HoCrO3 (space group Pnma) | r2SCAN+rVV10 | formation energy: -3.31 eV/atom
GdPdZn (space group P-62m, No. 189) | DFT-r2SCAN | formation energy: -0.71 eV/atom
hafnium(IV) silicate (space group F-43m, No. 216) | DFT-HSE06 | calculated band-gap energy: 6.30 eV; vs measured: HfSiO4 (amorphous): band gap = 6.0 eV
rock-salt SrO (space group Fm-3m) | r2SCAN+rVV10 | magnetic moment: 0.00 μB/atom
In4Se3S2 (space group C2/m, No. 12) | r2SCAN+rVV10 | rigidity modulus: 21 GPa | Young's modulus: 54 GPa
Nb2As4O15 (space group P21, No. 4) | DFT-r2SCAN | magnetic moment: 0.00 μB/atom
MnAl2Si (space group P42/mnm, No. 136) | DFT-r2SCAN | formation energy: -0.16 eV/atom
Hf5GaSn3 (space group P63/mcm, No. 193), (0001) face | DFT-r2SCAN | E_vac − EF: 4.00 eV
gadolinium titanate pyrochlore, (331) face | DFT-r2SCAN | γ_surf: 1.25 J/m2
Ca2InN (space group P63/mmc), (10-10) surface | DFT-r2SCAN | γ_surf: 0.52 J/m2
CaGd4O7 (space group P-1), (010) surface | DFT-r2SCAN | γ_surf: 1.09 J/m2
RhGa3 (space group P42/mnm, No. 136) | DFT-r2SCAN | magnetic moment: 0.00 μB/atom
Rh3ZnAl2 (space group P4/mmm, No. 123) | DFT-r2SCAN | bulk modulus: 209 GPa
L12 tantalum trialuminide | DFT-r2SCAN | bulk modulus: 137 GPa
Zr4Al2S (space group C2/m) | DFT-r2SCAN | average volume per atom: 20.0 Å3/atom
Ba4TiIrO8 (space group Cmmm) | DFT-r2SCAN | density: 7.08 g/cc | energy relative to competing phases: -3 meV/atom | atomisation energy per atom: 5.77 eV/atom
Sc7Hf16VN16 (space group Fmmm, No. 69) | DFT-r2SCAN | density: 10.31 g/cc | energy relative to competing phases: 157 meV/atom | atomisation energy per atom: 6.83 eV/atom | D(EF): 0.41 per eV per atom
TiRh8 (space group I4/mmm, No. 139) | DFT-r2SCAN | {001} Wulff area fraction: 3.2 %
Ru2Si3 (space group Pbcn) | DFT-HSE06 | calculated band-gap energy: 1.09 eV; vs measured: band gap = 0.84 eV (single crystal, photothermal deflection spectroscopy)
HfPd5 (space group Cmmm, No. 65), (111) face | r2SCAN+rVV10 | γ_surf: 2.24 J/m2
SrZn(SeO3)2 (space group P21/c, No. 14) | DFT-r2SCAN | average volume per atom: 15.7 Å3/atom; vs measured: volume = 15.53 Å³/atom (293 K, diffraction)
CuBe2GaTe4 (space group I-4, No. 82) | DFT-HSE06 | calculated band-gap energy: 1.61 eV
PtCr2O8 (space group C2/m, No. 12), scheme: MBD-FI, parts: layers | HSE06 without dispersion (on r2SCAN+rVV10's structures) | exfoliation energy per unit area from dispersion-uncorrected HSE06: -8.4 meV Å⁻²
La3Si2O (space group C2/c, No. 15), (111) face | r2SCAN+rVV10 | γ_surf: 0.92 J/m2
ThSn2 (space group Cmcm, No. 63), (021) face | DFT-r2SCAN | γ_surf: 0.88 J/m2
Hf7MoO16 (space group Fm-3m, No. 225) | r2SCAN0 | formation energy: -3.59 eV/atom
Ti2NbC3 (space group Pnma, No. 62) | DFT-PBEsol | magnetic moment: 0.00 μB/atom
NdNiIn4 (space group Cmcm, No. 63), (112) face | DFT-r2SCAN (remark: on (112), O next to Nd, H to Nd and Ni) | DFT-r2SCAN reaction barrier for H2O dissociation from the adsorbed molecular precursor: 0.54 eV | energy of the H2O dissociation transition state with the r2SCAN functional: -0.267 eV
Sr2HfO4 (space group P42/ncm, No. 138), (001) face | DFT-r2SCAN | γ_surf: 0.87 J/m2
TiNb5C6 (space group C2/m, No. 12) | DFT (LDA) | rigidity modulus: 223 GPa | Young's modulus: 545 GPa
Sc3Zr4N8 (space group P-1, No. 2), (-212) face | DFT-r2SCAN | E_vac − EF: 2.72 eV
Ti3Se4 (space group P63/m, No. 176) | DFT-r2SCAN | formation energy: -1.37 eV/atom